Computed values

[DFT (PBEsol)] PbO2 (space group Pnma), (010) biaxial strain, ε = +0.75%: volume = 14 Å3/atom [observed: unstrained PbO2 (P42/mnm): volume 13.88 Å³/atom (diffraction)]
[r2SCAN meta-GGA] MnZnB (space group Cmmm): volume = 11 Å3/atom
[DFT (PBEsol)] Nb4Cu3 (space group P6/mmm): volume = 15 Å3/atom
[rVV10] HfReSe3Te (space group Pm): volume = 24 Å3/atom
[BEEF-vdW] C3H6NSb (space group C2/c), 4 GPa: volume = 10 Å3/atom [observed: C3H6NSb (C2/c) at ambient pressure: volume 12.48 Å³/atom (173 K, diffraction)]
[HSE06 hybrid DFT] Ca2Pd6Ga (space group C2/m), -2% uniaxial strain along [100]: volume = 18 Å3/atom
[vdW-DF2] Sn3SiO8 (space group C222): volume = 14 Å3/atom
[HSE06 hybrid DFT] MgMn3SeSTe2 (space group Cm): volume = 28 Å3/atom
[r2SCAN+rVV10] Hf2NbSe3Te3 (space group P3m1): volume = 27 Å3/atom
[r2SCAN+rVV10] HfSnPt2Se8 (space group P2/m): volume = 24 Å3/atom
[r2SCAN+rVV10] Zr2HfS2Se4 (space group P3m1), +1.5% biaxial strain in the (0001) plane: volume = 25 Å3/atom
[rev-vdW-DF2] C4H5BrClN3 (space group P-1): volume = 12 Å3/atom [observed: volume 11.97 Å³/atom (158 K, diffraction)]
[DFT (PBEsol)] Ga3In3P2Sb4 (space group Cm), (001) biaxial strain, ε = -1.5%: volume = 28 Å3/atom
[DFT (PBEsol)] Hg3WN4 (space group I-42m): volume = 16 Å3/atom
[MS2] Hf3NbO8 (space group P-4m2), (001) biaxial strain, ε = -2.25%: volume = 10 Å3/atom
[SevenNet-l3i5 (machine-learned potential)] Rh5Cu (space group P-3m1): volume = 14 Å3/atom
[r2SCAN-L] Ti6Ge2Si (space group P-62m): volume = 16 Å3/atom
[DFT (PBEsol)] Y2SiCrO8 (space group I-4): volume = 11 Å3/atom
[HSE06 hybrid DFT] BaGa4O7 (space group Pmn21), (001) biaxial strain, ε = -0.5%: volume = 15 Å3/atom
[r2SCAN+SOC] ZrAu4 (space group I4/m): volume = 18 Å3/atom
[DFT (PBEsol)] NbCo3B2 (space group P6/mmm): volume = 10 Å3/atom
[SevenNet-0 (machine-learned potential)] HfGeO4 (space group Cmmm): volume = 11 Å3/atom [observed: HfGeO4 (I41/a): volume 10.34 Å³/atom (diffraction)]
[SevenNet-l3i5 (machine-learned potential)] Lu (space group P63/mmc), +0.75% [11-20] uniaxial strain: volume = 30 Å3/atom [observed: unstrained Lu (P63/mmc): volume 29.50 Å³/atom (diffraction)]
[rev-vdW-DF2] Hf3SSe5 (space group P31m): volume = 24 Å3/atom